First-principles data

| Formula | Symmetry | System | Theory | Remark | Result | experiment |
|---|---|---|---|---|---|---|
| h-tungsten trioxide | P6/mmm | - | DFT (PBEsol) | - | a 7.392 angstrom; length of lattice vector c 3.801 angstrom | a = 7.298, c = 3.899 Å (diffraction) |
| monoclinic AlAs₂In₂P | Cm | - | DFT (r2SCAN) | - | a 7.203 angstrom; unit cell dimension b 12.52 angstrom; length of lattice vector c 4.150 angstrom | - |
| YScTa2O8 | P2 | F substituting for O (next to 2 Ta and 1 Y), 12.5% F | DFT (r2SCAN) | - | a 4.984 angstrom; unit cell dimension b 5.615 angstrom; length of lattice vector c 5.260 angstrom; average bond length at the dopant site (3 nearest neighbors) 2.232 angstrom; volumetric strain based on volume per atom 0.304 % | - |
| wurtzite indium antimonide | - | Te_Sb, Te doping level: 25% | DFT (PBE) | - | a 4.779 angstrom; length of lattice vector c 7.697 angstrom; average bond length at the dopant site (4 nearest neighbors) 2.962 angstrom; volumetric strain based on volume per atom 4.187 % | - |
| monoclinic S₃SeSnTa | Pm | Sb_Sn, substitution level 1/4 | r2SCAN+D3(BJ) | - | a 5.882 angstrom; unit cell dimension b 3.606 angstrom; length of lattice vector c 6.547 angstrom; average bond length at the dopant site (6 nearest neighbors) 2.668 angstrom; volumetric strain based on volume per atom 0.476 % | - |
| Li4GeSiS6 | Cm | Mg substituting for Li (site 2 of 2), 1 in 12 | DFT (PBE) | - | a 6.813 angstrom; unit cell dimension b 11.71 angstrom; length of lattice vector c 6.265 angstrom; average bond length at the dopant site (4 nearest neighbors) 2.492 angstrom; volumetric strain based on volume per atom 1.341 % | - |
| Fe5Co2Pt2Ni | P4/mmm | - | DFT (PBEsol) | - | a 2.664 angstrom; length of lattice vector c 16.81 angstrom | - |
| monoclinic ordered Ge₀.₇₅Si₀.₂₅O₂ | C2 | Bi_Ge (site 2 of 2), Bi doping level: 8.33% | DFT (r2SCAN) | - | a 7.075 angstrom; unit cell dimension b 7.008 angstrom; length of lattice vector c 7.245 angstrom; average bond length at the dopant site (4 nearest neighbors) 2.100 angstrom; volumetric strain based on volume per atom 2.997 % | - |
| Ba2CaIrO6 | Fm-3m | Ru substituting for Ir, 1 in 4 | DFT (PBE) | not the ground state | a 8.455 angstrom; average bond length at the dopant site (6 nearest neighbors) 1.938 angstrom; volumetric strain based on volume per atom -0.420 % | - |
| GaAl4N5 | C2/m | - | DFT (PBE) | - | a 9.644 angstrom; unit cell dimension b 2.907 angstrom; length of lattice vector c 7.125 angstrom | - |
| Ga4Se3S | P3m1 | Hg substituting for Ga (site 2 of 8), 12.5% Hg | r2SCAN+D3(BJ) | - | a 3.710 angstrom; length of lattice vector c 31.95 angstrom; average bond length at the dopant site (4 nearest neighbors) 2.668 angstrom; volumetric strain based on volume per atom 0.303 % | - |
| cubic Ni₇Pt | Fm-3m | Au_Ni (next to 12 Ni), Au doping level: 14.3% | DFT (PBE) | - | a 7.350 angstrom; average bond length at the dopant site (12 nearest neighbors) 2.599 angstrom; volumetric strain based on volume per atom 7.010 % | - |
| orthorhombic AsInMg₁₀ | Amm2 | Cd_Mg (site 6 of 7), Cd doping level: 3.33% | DFT (PBEsol) | - | a 10.23 angstrom; unit cell dimension b 3.231 angstrom; length of lattice vector c 15.78 angstrom; average bond length at the dopant site (12 nearest neighbors) 3.123 angstrom; volumetric strain based on volume per atom -0.262 % | - |
| orthorhombic CN₂NbTi₂ | Immm | - | DFT (PBEsol) | - | a 3.029 angstrom; unit cell dimension b 4.295 angstrom; length of lattice vector c 9.138 angstrom | - |
| orthorhombic ordered Hf₀.₆Zr₀.₄C | Immm | - | DFT (PBEsol) | - | a 3.280 angstrom; unit cell dimension b 4.634 angstrom; length of lattice vector c 16.39 angstrom; theoretical density 10.37 g/cc; average nearest-neighbour interatomic distance 2.313 angstrom; minimum atomic pair distance r_min 2.309 angstrom | - |
| rhombohedral Ag₄AsSbSr | R3m | - | DFT (PBEsol) | - | a 4.594 angstrom; length of lattice vector c 24.48 angstrom | - |
| ZnIn2S4 | P63mc | Ga substituting for Zn, 1 in 6 | r2SCAN+D3(BJ) | - | a 3.874 angstrom; length of lattice vector c 24.68 angstrom; average bond length at the dopant site (4 nearest neighbors) 2.312 angstrom; volumetric strain based on volume per atom 1.015 % | - |
| rhombohedral sodium niobate | R3c | - | DFT (LDA) | - | a 5.426 angstrom; length of lattice vector c 13.57 angstrom | a = 5.481, c = 13.685 Å (12 K, neutron powder diffraction) |
| Nb4FeSi | P4/mcc | - | DFT (PBE) | - | a 6.162 angstrom; length of lattice vector c 5.092 angstrom; theoretical density 7.823 g/cc; average nearest-neighbour interatomic distance 2.572 angstrom; mean Fe–neighbor distance (10 nearest neighbors) 2.578 angstrom | - |
| FeCo4Ni | P3m1 | under +1% of biaxial strain in the (0001) plane | DFT (PBEsol) | - | a 2.490 angstrom; length of lattice vector c 11.92 angstrom | - |
| KTiSn2O6 | Amm2 | - | DFT (PBEsol) | - | a 7.286 angstrom; unit cell dimension b 5.834 angstrom; length of lattice vector c 9.106 angstrom; theoretical density 3.607 g/cc; average nearest-neighbour interatomic distance 2.004 angstrom; mean Sn–neighbor distance (4 nearest neighbors) 2.016 angstrom | - |
| monoclinic HfTe₄V | P2/m | Nb_V, substitution level 1/4 | rev-vdW-DF2 | - | a 6.600 angstrom; unit cell dimension b 3.802 angstrom; length of lattice vector c 6.590 angstrom; average bond length at the dopant site (6 nearest neighbors) 2.815 angstrom; volumetric strain based on volume per atom 0.661 % | - |
| tetragonal NbO₆Sr₂Ti | I4/m | - | DFT (PBE) | - | a 5.646 angstrom; length of lattice vector c 8.026 angstrom | - |
| orthorhombic ordered Sn₀.₂₅Ge₀.₇₅ | Pmn2₁ | - | DFT (LDA) | - | a 4.126 angstrom; unit cell dimension b 8.266 angstrom; length of lattice vector c 5.836 angstrom | - |
| trigonal selenium | - | - | PBE+D3(BJ) | - | a 4.065 angstrom; length of lattice vector c 5.132 angstrom | a = 4.366, c = 4.959 Å (grey hexagonal) |
| C15 Cr₂Nb | Fd-3m | - | DFT (PBE) | - | a 6.939 angstrom | a = 6.986 Å (MgCu2 type) |
| SeTeW | - | As_Te in a sheet, substitution level 1/12 | DFT (PBE) | - | a 3.425 angstrom; distance between the outermost atomic planes 3.620 angstrom; average bond length at the dopant site (3 nearest neighbors) 2.576 angstrom; ΔA_atom/A_atom -0.713 % | - |
| WMoS4 | R3m | In substituting for Mo, 1 in 4 | PBE+D3(BJ) | - | a 3.227 angstrom; length of lattice vector c 35.54 angstrom; average bond length at the dopant site (6 nearest neighbors) 2.539 angstrom; volumetric strain based on volume per atom 3.063 % | - |
| palladium (Pd) | - | slab model of the (111) surface, ≈9-Å-thick layer | DFT (PBEsol) | - | a 2.738 angstrom; average nearest-neighbour interatomic distance 2.738 angstrom; distance between the outermost atomic planes 6.742 angstrom | - |
| zinc-blende InAs | F-43m | - | DFT (PBE) | - | a 6.189 angstrom | a = 6.058 Å (cubic) |
| orthorhombic Ba₂Ge | Pnma | Sn_Ge, substitution level 1/8 | DFT (PBEsol) | - | a 8.390 angstrom; unit cell dimension b 5.372 angstrom; length of lattice vector c 10.10 angstrom; average bond length at the dopant site (9 nearest neighbors) 3.608 angstrom; volumetric strain based on volume per atom 1.591 % | - |
| trigonal ordered InSe₀.₇₅S₀.₂₅ | P3m1 | Zn_In (site 2 of 4), substitution level 1/16 | PBE+D3(BJ) | - | a 4.006 angstrom; length of lattice vector c 16.14 angstrom; average bond length at the dopant site (4 nearest neighbors) 2.516 angstrom; volumetric strain based on volume per atom -1.723 % | - |